First-principles data

Within DFT (PBE), orthorhombic lanthanum manganese arsenide La2Mn7As4 (Pmn21, #31) is found to have a ΔE_f of -0.40 eV/atom.

orthorhombic bismuth tantalum fluoride BiTaF8 (Cmmm, #65) was studied in DFT (PBE) (remark: doubtful), where its m_h* (harmonic average over directions) equals 1.476 m_e.

A sheet of ScBiSb2Se2Te4 (+1.5% uniaxial strain along a shortest lattice vector) was studied in DFT (PBE) (remark: doubtful), where its electron affinity (EA) equals 4.65 eV.

Within PW91, RuNiAl3 (I4mm) is found to have a D(E) averaged from about 0.2 eV below to about 0.2 eV above E_F of 0.319 states/eV per atom.

rhombohedral SiGe9 (R3m, #160) was studied in DFT-LDA (remark: doubtful: the gap is so narrow that the bands may be inverted), where its m_h* (harmonic average over directions) equals 0.041 m_e.

Within PET-OMat-S (machine-learned potential), monoclinic VHfSi8C10 (Cm, #8) is found to have a G_Hill of 114.7 GPa and a VRH-averaged elastic modulus E of 287.1 GPa.

Within DFT (PBE), orthorhombic Au3Ag3Sn2 intermetallic (Amm2, #38) (-3.6% biaxial strain in (001), no Poisson relaxation) is found to have a mean in-plane stress σ_∥ (positive = tensile) of -8.358 GPa.

Within rSCAN, WMoS2Se2 (P3m1) (+4.5% biaxial strain in the (0001) plane) is found to have a calculated E_g^dir of 1.088 eV. Measurements on WMoS2Se2 (alloy, P63/mmc) find an optical gap of 1.74 eV (nanostructure, UV-Vis absorbance).

ZrTiO4 (Pmn21) (-2% biaxial strain in the (001) plane) was studied in DFT (PBE), where its m_h* (harmonic average over directions) equals 3.148 m_e, its total energy per atom referenced to zero strain equals 1.929 meV atom⁻¹ and its mean in-plane stress σ_∥ (positive = tensile) equals -0.604 GPa.

Within GFN1-xTB (tight binding), rhombohedral Al2PAs (R3m, #160) is found to have an atomic volume of 21.4 Å³/atom.

Within DFT (PBE), cubic lead zirconate (PbZrO3) (Pm-3m, #221) (in the PbTiO3 lattice) is found to have a calculated E_g^dir of 2.480 eV.

Within DFT (PBE), monoclinic Ti3Se2O4 (C2, #5) is found to have a mean first-shell distance ⟨R⟩ for the Ti site of 1.811 Å.

Within DFT (PBEsol), NaZnP (P63mc) (on the lattice of NaSnP) is found to have a mean nearest-neighbor separation of 2.498 Å and a mean distance d_avg of the 3 nearest atoms from the Zn site of 2.244 Å.

Within MACE-MPA-0 (machine-learned potential), La2PbSnSe6 (I4/m) is found to have a ΔE_f of -0.94 eV/atom.

Within DFT (PBEsol), orthorhombic lithium manganese oxide Li2MnO2 (Immm, #71) (remark: not the ground state) is found to have a v_L (polycrystal) of 7.050 km/s, a v_t (polycrystal) of 4.040 km/s and a Debye temperature derived from elastic moduli of 628.8 K.

Mg2HgS2Se (Cm) was studied in r2SCAN meta-GGA, where its Debye temperature derived from elastic moduli equals 231.8 K.

cubic SrHg intermetallic (Pm-3m, #221) was studied in PBEsol+D3(BJ), where its D(E) averaged from about 0.2 eV below to about 0.2 eV above E_F equals 0.585 states/eV per atom and its average Fermi velocity equals 6.625 10⁵ m/s.

MnI2 (P-3m1) (at 8 GPa) was studied in DFT-LDA (remark: not the ground state; without LO-TO splitting), where its top zone-centre optical mode equals 224 cm-1.

Within GFN1-xTB (tight binding), trigonal WNbSSe3 (P3m1, #156) (remark: without LO-TO splitting) is found to have a top zone-centre optical mode of 402 cm-1.

A two-dimensional structure of ScSbSeTe2 (uniaxially strained by +1% along a shortest lattice vector, transverse dimensions unchanged) was studied in HSE06 hybrid DFT (remark: doubtful), where its electron affinity (EA) equals 5.01 eV.

A sheet of AuCl (-0.5% biaxial strain in its plane) was studied in SCAN, where its electron affinity (EA) equals 3.18 eV.

tetragonal Pt6AgZn intermetallic (P4/mmm, #123) (ε_[100] = +1%, uniaxial) was studied in DFT (PBE), where its D(E) averaged from about 0.2 eV below to about 0.2 eV above E_F equals 0.777 states/eV per atom.

rhombohedral strontium calcium silicide Sr3CaSi8 (R32, #155) was studied in DFT (PBE), where its ΔE_f equals -0.36 eV/atom.

trigonal lanthanum lutetium oxide (LaLuO3) (P3m1, #156) was studied in SevenNet-l3i5+D3(BJ) (machine-learned potential) (remark: without LO-TO splitting), where its top zone-centre optical mode equals 517 cm-1.

HfMo2N3 (P-6m2) was studied in DFT (PBE), where its atomic volume equals 10.7 Å³/atom.

alpha-PbO2-type germanium dioxide (Pbcn, #60) was studied in r²SCAN+rVV10, where its atomic volume equals 9.2 Å³/atom. As measured, GeO2 (P42/mnm) has a volume of 9.22 Å³/atom (diffraction).

Within GFN1-xTB (tight binding), TiMo2ReS8 (Imm2) (-0.5% uniaxial strain along [100]) (remark: doubtful: it relaxed to a cell whose proportions differ from the given one's by over 8%) is found to have a D(E) averaged from about 0.4 eV below to about 0.4 eV above E_F of 0.274 states/eV per atom, a total energy per atom referenced to zero strain of 0.166 meV atom⁻¹ and a uniaxial tensile stress (negative in compression) of -0.611 GPa.

cubic manganese zinc nitride Mn3ZnN (Pm-3m, #221) was studied in DFT (PBE) (remark: not the ground state), where its net magnetization equals 0.83 Bohr magnetons per atom.

trigonal Ti3WSe5TeS2 (P3m1, #156) was studied in vdW-DF, where its calculated energy band gap equals 0.00 eV.

Within SevenNet-0 (machine-learned potential), tetragonal hafnium zirconium titanium selenide Hf2ZrTiSe8 (I-42m, #121) (remark: without LO-TO splitting) is found to have a top zone-centre optical mode of 236 cm-1.

Within DFT-LDA, orthorhombic vanadium iridium niobium oxide VIr2NbO8 (Imm2, #44) is found to have a ΔE_f of -2.13 eV/atom.

SiO2 (P6222) (+1% biaxial strain in the (11-20) plane) was studied in PET-MAD-S 1.6 (machine-learned potential), where its atomic volume equals 13.8 Å³/atom. When unstrained SiO2 (P6222) is measured, the volume is 13.23 Å³/atom (diffraction).